Computed values

[DD-RSH-CAM] tetragonal AgZn2InTe4 (I-42m), Cd at the In position, substitution level 1/4: theoretical maximum bandgap in the neighbourhood of the Fermi energy = 1.248 eV, highest spin magnetic moment among all atomic sites = 0.099 Bohr magnetons
[DFT-HSE06] 2H-silicon carbide, Br at the C position, substitution level 1/36: theoretical maximum bandgap in the neighbourhood of the Fermi energy = 2.404 eV, theoretical E_LUMO − E_HOMO = 0.000 eV [experiment: undoped SiC (2H, P63mc): band gap = 3.2 eV]
[AM05] monoclinic BaYBSe4 (P21/m): theoretical maximum bandgap in the neighbourhood of the Fermi energy = 1.349 eV, theoretical E_LUMO − E_HOMO = 1.349 eV
[TPSS] gurimite (barium orthovanadate), Ir at the vanadium position, substitution level 1/8: theoretical maximum bandgap in the neighbourhood of the Fermi energy = 1.750 eV, theoretical E_LUMO − E_HOMO = 1.417 eV [experiment: undoped Ba3V2O8 (R-3m): band gap = 3.8 eV (powder, diffuse reflectance)]
[M06-SX] rhombohedral UCaO4, neutral Ca vacancy, calculated in a cell of 24 atoms: theoretical maximum bandgap in the neighbourhood of the Fermi energy = 3.223 eV, theoretical E_LUMO − E_HOMO = 0.058 eV, total spin magnetic moment of the cell = 2 Bohr magnetons, highest spin magnetic moment among all atomic sites = 0.290 Bohr magnetons
[DFT-PBEsol] trigonal Zn6S5Se (P31m), neutral antisite Se on the S sublattice (site 1 of 2), calculated in a cell of 36 atoms: theoretical maximum bandgap in the neighbourhood of the Fermi energy = 1.921 eV, theoretical E_LUMO − E_HOMO = 1.921 eV
[DFT-HSE06] SiN2 (Pa-3), Co substituting for Si, 1 in 16: theoretical maximum bandgap in the neighbourhood of the Fermi energy = 2.695 eV, theoretical E_LUMO − E_HOMO = 2.004 eV, total spin magnetic moment of the cell = 1 Bohr magnetons, highest spin magnetic moment among all atomic sites = 1.015 Bohr magnetons
[GW (G₀W₀@r2SCAN)] triclinic SnGe5S3Te3 (P1), Se at the Te position (site 3 of 3), substitution level 1/12 (remark: doubtful: the step to a band edge, which was taken from another method's bands, may not hold here): theoretical maximum bandgap in the neighbourhood of the Fermi energy = 0.269 eV, theoretical E_LUMO − E_HOMO = 0.269 eV